DFT results

rev-vdW-DF2 gives As$_{4}$SeO (Pc, #7) (at 4 gigapascals) a cell parameter a of 6.064 Å, a unit cell dimension b of 10.42 Å, a c lattice constant of 3.726 Å, a mass density of 5.847 g cm⁻³, a mean nearest-neighbor separation of 2.279 Å and a shortest O nearest-neighbour distance of 1.735 Å.
GGA-PBEsol gives SiSn (P3m1) an elastic-constant Debye temperature T$_{D}$ of 270.0 K.
GGA-PBE gives Li$_{2}$TaNbO$_{6}$ (C2, #5) (uniaxial [001] strain of -1%) (remark: doubtful) a harmonic average of the effective mass of holes over crystal directions of 1.425 m₀.
r²SCAN gives LuAgNb$_{4}$O$_{12}$ (P-1, #2) a theoretical E$_{gap}$ of 2.56 eV.
GGA-PBEsol gives alpha-cristobalite silica ((001) biaxial strain, ε = -0.75%) a V/N of 14.7 Å^3/atom. In experiments on unstrained SiO2 (P41212), the volume is 14.27 Å³/atom (296 K, diffraction).
mBJ gives YScAlN$_{3}$ (Imm2, #44) a theoretical minimum direct band gap of 2.033 eV.
r²SCAN predicts that SrLa$_{2}$Ni$_{2}$O$_{7}$ (I4/mmm, #139) has a largest on-site spin moment of 1.080 μ_B.
GGA-PBEsol predicts that CuAlNBr (R3m, #160) has a mass density of 4.652 g cm⁻³, a mean nearest-neighbor separation of 2.050 Å, a cell parameter a of 3.445 Å, a c lattice constant of 19.21 Å and a ⟨d⟩ from the Br site to its 3 NNs of 2.614 Å.